First-principles data

trigonal S4Ta2Zn (space group P-3m1), substitutional Ni impurity at the Zn site, on 1 of 4 sublattice sites / PBE+D3(BJ) / lattice constant a: 3.356 Å / lattice constant c: 11.94 Å / mean distance from the doped site to its 6 nearest neighbours: 2.421 Å / change in volume per atom: -1.268 %
ferroelectric orthorhombic O2Zr, neutral H interstitial, 24-atom host supercell, O-rich regime / DFT-r2SCAN (remark: doubtful: it includes the strain energy of another functional's geometry) / defect formation energy: 2.62 eV
cubic MgO (space group F-43m) / rigid-ion Morse (force field) / volume: 12.1 Å³/atom; vs experiment: MgO (Fm-3m): volume = 9.34 Å³/atom (296 K, diffraction)
WSSe (space group P-3m1), sheet, 3 layers / HSE06@PBE / theoretical band gap: 1.37 eV; vs experiment: WSSe (P3m1): optical gap = 1.84 eV (film, 1 layer, photoluminescence band centre)
ZrTi2N3 (space group Immm), (001) surface, 13.9 Å film / DFT-PBEsol / work function: 3.22 eV
1T-SnSe2 (space group P-3m1), sheet, 1 layer / r²SCAN+D3(BJ) (remark: doubtful: it includes the strain energy of another functional's geometry) / energy of formation: -0.38 eV/atom
Ni2TlS2 (space group I4/mmm), (100) surface, 5.6 Å film / DFT (LDA) / density of states within about 0.2 eV of the Fermi level: 0.859 states/eV per atom
Pt2CdZn (space group P4/mmm), (110) surface, 6.1 Å film / DFT-PBEsol / density of states within about 0.2 eV of the Fermi level: 0.299 states/eV per atom
orthorhombic Al2CeLaSi2 (space group Imm2) / PET-OMat-S (machine-learned potential) (remark: without LO-TO splitting) / top optical phonon: 425 cm-1
1T-Se2Ti (space group P-3m1), 2D sheet, 5-layer stack / r²SCAN+rVV10 / work function: 5.50 eV
PbSnSe2 (space group P4/nmm), (100) surface, 6.5 Å film / DFT-r2SCAN / ionization energy: 4.61 eV
orthorhombic BaO3Ti (space group Pmm2), neutral Ba vacancy, in-plane strain: +1.5% biaxial, plane: (100), cell size: 30 atoms, μi = μi(pure element) / PET-OMat-S (machine-learned potential) / defect formation energy: 8.29 eV
tetragonal PbPd2Y2(100) surface (space group P4/mbm), 7.7-Å-thick slab / DFT-r2SCAN / work function: 3.18 eV
anti-K2NiF4-type OSb2Sr4 / MACE-MPA-0 (machine-learned potential) / bulk modulus: 41 GPa
L12 Pd3Fe (space group Pm-3m), (111) surface, 6.6 Å film / DFT-r2SCAN / net moment: 1.08 μB/atom
triclinic AsSe5TiTl (space group P-1) / AM05 / hole mass (harmonic mean over directions): 0.892 m_e
Mg2GeSiO6 (space group R3) / MACE-MPA-0 (machine-learned potential) / bulk modulus: 176 GPa
tetragonal Ag2IInN2(100) surface (space group I-4m2), 8.5-Å-thick slab / DFT-PBEsol / theoretical band gap: 0.00 eV
rhombohedral MgN2Si(11-20) surface (space group R3m), 9.3-Å-thick slab / HSE06@PBE / electron affinity: 2.84 eV
galena (PbS) (space group Fm-3m) / DFT (LDA) / volume: 24.5 Å³/atom; vs experiment: volume = 25.98 Å³/atom (200 K, diffraction)
FeCoPd2 (space group Pmmm), (110) surface, 4.4 Å film / DFT-r2SCAN (remark: doubtful: it includes the strain energy of another functional's geometry) / surface energy: 1.68 J/m2
trigonal Ge5Sn (space group P3m1), neutral Ge vacancy (site 5 of 5), 24-atom host supercell, Ge-rich regime / DFT-r2SCAN / defect formation energy: 1.61 eV
rhombohedral ordered InP0.5As0.5(11-20) surface (space group R3m), 8.6-Å-thick slab / DFT (LDA) (remark: doubtful: it includes the strain energy of another functional's geometry) / surface energy: 0.70 J/m2
PtAg3 (space group Pm-3m), (111) surface, 9.3 Å film / DFT-PBE (remark: doubtful: it includes the strain energy of another functional's geometry) / surface energy: 0.87 J/m2
monoclinic ordered Zr0.2Ti0.8N (space group C2/m), neutral Ti vacancy (site 1 of 2), supercell size: 30 atoms, reference: pure elements / DFT-r2SCAN / defect formation energy: 2.75 eV
fcc Ir, neutral C interstitial, supercell size: 27 atoms, reference: pure elements / DFT-PBE (remark: doubtful: it includes the strain energy of another functional's geometry) / defect formation energy: 2.95 eV
HfTi3O8 (space group Cm), Sb substituting for Ti (site 3 of 3), 16.7% Sb / MS2 / theoretical widest gap near the Fermi level: 2.981 eV / theoretical gap between filled and empty levels: 0.000 eV
trigonal SeTeW (space group P-3m1), 2D sheet, 4-layer stack / r²SCAN+D3(BJ) / cleavage energy: 0.49 J/m2
tetragonal ordered Mo0.5W0.5O3 (space group P4mm), neutral O vacancy (next to 1 W), supercell size: 32 atoms, reference: pure elements / DFT-PBE (remark: doubtful: it includes the strain energy of another functional's geometry) / defect formation energy: 3.03 eV
cubic CdS(110) surface (space group F-43m), 8.3-Å-thick slab / DFT-PBEsol / surface energy: 0.42 J/m2
rhombohedral BiSbSe4Sn (space group R3m) / r²SCAN+rVV10 / theoretical smallest direct gap: 0.265 eV
Nb2WMoS8 (space group P3m1) / PBE+D3(BJ) / energy of formation: -1.07 eV/atom